Compound; Symmetry; System; experiment; Theory; Remark; Result
As3N5; Imm2; +1.2% biaxial strain in the (100) plane; -; GGA-PBEsol; -; average volume per atom 11.6 Å³ per atom
MgHfSi₂O₇; C2, No. 5; (010)-plane biaxial strain: +2.4%, cell clamped out of plane; -; r2SCAN+D3(BJ)-ATM; doubtful; harmonic average of the effective mass of holes over crystal directions 2.483 m0
Zr₂CN; Pm, No. 6; -; -; LDA; -; heat of formation -1.48 eV atom⁻¹
2H-SiC; P63mc; -; volume 10.34 Å³/atom (diffraction); WC; -; average volume per atom 10.5 Å³ per atom
BaCrSb₂; I4/mmm, No. 139; -; -; LDA; -; "N(E) within ~0.2 eV of E_F 0.744 states/eV per atom; highest spin magnetic moment among all atomic sites 3.272 Bohr magnetons"
RhCo; P-6m2, No. 187; -; -; vdW-DF; without LO-TO splitting; highest phonon wavenumber at q = 0 (without LO–TO splitting) 233 cm⁻¹
IrNiGe₂; Pmn2₁, No. 31; +3% isotropic strain within the (001) plane; -; GGA-PBE; -; "unit-cell parameter a 3.741 Å; unit cell dimension b 5.550 Å; lattice parameter c 5.929 Å; D_calc 10.69 g/cc; average nearest-neighbor distance 2.443 Å; d_min(Ir–first shell) 2.445 Å"
Pt₅Ni₃Ge₂Si₆; Pm, No. 6; uniaxial strain ε = +2.4% along [100]; -; PET-OMat-S (machine-learned potential); -; average volume per atom 14.6 Å³ per atom
Fe3Co2Ni; Cmmm; -; -; GGA-PBE; -; average volume per atom 11.5 Å³ per atom
Ni4GeSi3; Pm; -; -; GGA-PBEsol; -; "unit-cell parameter a 5.137 Å; unit cell dimension b 3.395 Å; lattice parameter c 5.569 Å; D_calc 6.696 g/cc; average nearest-neighbor distance 2.278 Å; β (conventional cell) 90.06 °"
antiperovskite La₃AlC; -; -1.5% isotropic strain within the (001) plane; -; GGA-PBE; -; "D_calc 5.491 g/cc; average nearest-neighbor distance 2.787 Å; d_min(C–first shell) 2.562 Å; largest C–ligand distance in the first coordination shell 2.624 Å; lattice strain Δd/d_0 of the (001) planes 0.872 %"
PdAuSn₈; C222, No. 21; -; -; GGA-PBE; -; "unit-cell parameter a 6.577 Å; unit cell dimension b 11.69 Å; lattice parameter c 6.614 Å; D_calc 8.180 g/cc; average nearest-neighbor distance 2.837 Å; d_min(Sn–first shell) 2.825 Å"
cassiterite (tin(IV) oxide); -; -1% isotropic strain within the (001) plane; unstrained SnO2 (rutile, P42/mnm): band gap 3.8 eV (powder, UV-vis-NIR diffuse reflectance); HSEsol; -; theoretical lowest direct band-gap energy E_dir 2.350 eV
SnSi₂O₆; C2, No. 5; uniaxial strain ε = +3% along [100]; -; HSE06; -; theoretical E_gap 5.20 eV
SnCdSeTe; R3m, No. 160; -; -; LDA; -; heat of formation -0.13 eV atom⁻¹
In4AlP3As2; R3m; -0.8% biaxial strain in the (0001) plane; -; MACE-MPA-0 (machine-learned potential); -; average volume per atom 26.2 Å³ per atom